DFT results

* Ru4Pt3 (space group I4/mmm), neutral platinum-on-ruthenium antisite defect (site 2 of 2), supercell size: 35 atoms: r2SCAN+D3(BJ)-ATM DOS within ~0.4 eV of E_F 0.878 states/eV per atom
* FeBi2O6 (space group P4_2/mnm), tin substitutional on bismuth, 1 of 8 replaced: DFT-PBEsol DOS within ~0.4 eV of E_F 0.380 states/eV per atom, degree of spin polarisation around E_F -17.26 %, net μ_spin per cell 7.94 Bohr magnetons, maximum spin magnetic moment on a single atom 1.874 Bohr magnetons
* BeO (space group P6_3/m): MN12-L computed max. energy gap near E_F 5.833 eV, computed gap between the highest occupied and lowest unoccupied levels 5.833 eV; vs measured: BeO (P63mc): band gap = 10.4 eV
* Ca2NH (space group R-3m): PET-OMat-S (machine-learned potential) E_form -0.83 eV atom⁻¹
* CaNiAgGe (space group P4/nmm), (100) surface, 7.9 Å film: DFT-r2SCAN vacuum work function 3.25 eV
* Co2PtNiAl4 (space group R-3m), neutral Al-on-Pt antisite, 32-atom cell: PBEsol+DMFT largest long-lived d-shell local moment in the paramagnetic state 0.397 Bohr magnetons, maximum equal-time d-shell moment 1.358 Bohr magnetons
* Sc4Pt2Zn (space group R-3m), zirconium substitutional on scandium (11-fold site), 1 of 16 replaced: DFT-r2SCAN DOS within ~0.4 eV of E_F 0.642 states/eV per atom
* CaMnAsH(100) surface (space group P4/nmm), 3.8 Å thick film: PBEsol+DMFT computed band-gap energy 0.00 eV
* ScTiN (space group Pnma), neutral missing nitrogen atom, 24-atom cell, chemical potentials of the pure elements: DFT-PBEsol ΔE_f 4.70 eV
* ZrWGe (space group Pnma), neutral missing germanium atom, 24-atom cell, chemical potentials of the pure elements: PET-OMAD-S (machine-learned potential) ΔE_f 3.59 eV
* Ba3Ga3Si2NbO14 (space group P321): DFT-r2SCAN lattice parameter a 8.537 Å, lattice parameter c 5.200 Å; vs measured: a = 8.511, c = 5.194 Å (single crystal, 296 K, single-crystal X-ray diffraction)
* RhSbS3, Sn substituting for Rh in a sheet, 1 in 8: r2SCAN+rVV10 substitution energy 0.63 eV
* V4Mo5 (space group C2/m): DFT-r2SCAN DOS within ~0.4 eV of E_F 0.678 states/eV per atom
* MnAl10Au2 (space group P1), close pair: DFT-HSE06 DOS within ~0.4 eV of E_F 0.309 states/eV per atom, degree of spin polarisation around E_F -20.56 %, net μ_spin per cell 2.841 Bohr magnetons, maximum spin magnetic moment on a single atom 3.494 Bohr magnetons
* Sr6Pt2Pd, (10-10) film, about 13 Å thick (on the ordered crystal's own axes), with Au for the outermost Pt: MS-B86bl computed band-gap energy 0.00 eV
* Mg3BeTe4 (space group P-43m): DFT-PBEsol volume 30.2 A^3/atom